Calculated properties

| compound | symmetry | case | expt. | functional | remark | result |
|---|---|---|---|---|---|---|
| BiLiCs<sub>2</sub>Cl<sub>6</sub> | Fm-3m, No. 225 | - | - | GW (G0W0 from HSE06) | - | computed minimum direct band gap 6.320 eV |
| antipolar orthorhombic zirconia | - | - | ZrO2 (monoclinic, P21/c): smallest direct gap = 5.3 eV (electron energy loss spectroscopy) | evGW@r2SCAN | - | computed minimum direct band gap 5.833 eV |
| Zn<sub>2</sub>HgMg<sub>2</sub>Te<sub>5</sub> | R3m, No. 160 | at 2 GPa | - | r2SCAN+SOC | - | computed minimum direct band gap 0.926 eV |
| Al<sub>5</sub>P<sub>3</sub>Sb<sub>2</sub> | I-4m2, No. 119 | - | - | M06 | - | computed minimum direct band gap 2.192 eV |
| Ba2Mg2As2O | I4/mmm | - | - | r2SCAN0 | - | computed minimum direct band gap 1.948 eV |
| ZnSiN<sub>2</sub> (zinc silicon nitride) | P3m1, No. 156 | at 3 GPa | - | r2SCAN0 | - | computed minimum direct band gap 3.154 eV |
| ZrHfBa<sub>2</sub>O<sub>6</sub> | P4/mmm, No. 123 | biaxial ε<sub>∥</sub> = -2.4%, (001) plane | - | DD-RSH-CAM | - | computed minimum direct band gap 5.977 eV |
| ordered Ba0.5Ca0.5O | P63/mmc, no. 194 | - | - | N12 | - | computed minimum direct band gap 3.201 eV |
| CdB2O4 | Cccm | - | - | r²SCAN | - | computed minimum direct band gap 3.752 eV |
| 3R-MoSe2 | R3m | +0.5% uniaxial strain along [1-100] | unstrained MoSe2 (P63/mmc): smallest direct gap = 1.54 eV (spectroscopic ellipsometry) | DD-RSH-CAM | - | computed minimum direct band gap 1.996 eV |
| Ga2S2Se | Imm2 | - | - | PBEsol+D3(BJ) | - | computed minimum direct band gap 0.661 eV |
| Zn<sub>4</sub>PbTe<sub>2</sub>Se<sub>3</sub> | Cm, No. 8 | - | - | HSE06 | - | computed minimum direct band gap 2.299 eV |
| Cu2HgSiSe4 | I-42m | -4.5% biaxial strain in the (001) plane | - | HSE06 | - | computed minimum direct band gap 1.288 eV; E<sub>strain</sub> 23.86 meV per atom; avg. in-plane stress (+ = tension) -3.868 GPa |
| Al<sub>5</sub>InAs<sub>6</sub> | R3, No. 146 | - | - | r2SCAN0 | - | computed minimum direct band gap 3.199 eV |
| Cd<sub>3</sub>BeSeTe<sub>3</sub> | Pmm2, No. 25 | - | - | LDA | - | computed minimum direct band gap 0.827 eV |
| InBN2 | P-4m2 | at 4.5 GPa | - | r2SCAN+SOC | - | computed minimum direct band gap 1.188 eV |
| Zn<sub>2</sub>HgCdTe<sub>4</sub> | P3m1, No. 156 | - | - | evGW0@PBEsol | - | computed minimum direct band gap 0.962 eV |
| anatase (titanium dioxide) | - | [100]–[001] shear strain: +3% | unstrained TiO2 (anatase, I41/amd): smallest direct gap = 3.98 eV (experiment quoted from earlier work) | HSE06 | - | computed minimum direct band gap 3.988 eV |
| rocksalt gallium nitride | Fm-3m, No. 225 | uniaxially strained by +2% along [001] | unstrained GaN (wurtzite, P63mc): band gap = 3.5 eV | PBEsol+SOC | - | computed minimum direct band gap 2.500 eV |
| PbGe2Si2 | Imm2 | - | - | HISS | doubtful | computed minimum direct band gap 0.465 eV |
| Cu4ZrTe4 | I-42m | on the lattice of Cu4TiTe4 | - | HSE06 | - | computed minimum direct band gap 2.151 eV |
| ZnMgSe<sub>2</sub> | P-4m2, No. 115 | biaxial ε<sub>∥</sub> = +1.5%, (001) plane | - | DD-RSH-CAM | - | computed minimum direct band gap 3.295 eV |
| B<sub>3</sub>AlP<sub>3</sub>Sb | Cm, No. 8 | - | - | DD-r2SCANH | - | computed minimum direct band gap 1.082 eV |
| PbSnO<sub>3</sub> (lead metastannate) | R-3, No. 148 | at 3 GPa | PbSnO3 (Fd-3m) at ambient pressure: band gap = 2.8 eV (powder, UV-vis diffuse reflectance) | HSE06 | - | computed minimum direct band gap 4.176 eV |
| In3Ga2As4P | R3m | - | - | CAM-B3LYP | - | computed minimum direct band gap 2.638 eV |
| SnRbSe2F | P21/m | - | - | WC | - | computed minimum direct band gap 1.122 eV |
| CsRb2TaTe4 | I-42m | - | - | GW (G0W0 from PBEsol) | - | computed minimum direct band gap 2.635 eV |
| AuAgY<sub>2</sub>Sr<sub>2</sub>Se<sub>2</sub>Te<sub>4</sub> | Amm2, No. 38 | - | - | HSE06 | - | computed minimum direct band gap 1.775 eV |
| LiRbSe | P4/nmm, No. 129 | with the lattice vectors of KLiSe | - | LDA | - | computed minimum direct band gap 2.826 eV |
| SrTe (strontium telluride) | P6<sub>3</sub>/mmc, No. 194 | at 4.5 GPa | SrTe (Fm-3m) at ambient pressure: smallest direct gap = 3.6 eV (optical spectroscopy) | HSE06 | - | computed minimum direct band gap 2.632 eV |
| Cd2ZnSeTe2 | I-4m2 | - | - | LDA | - | computed minimum direct band gap 0.531 eV |
| Ti2Pt2GeSn | R3m | - | - | HSE06 | - | computed minimum direct band gap 1.756 eV |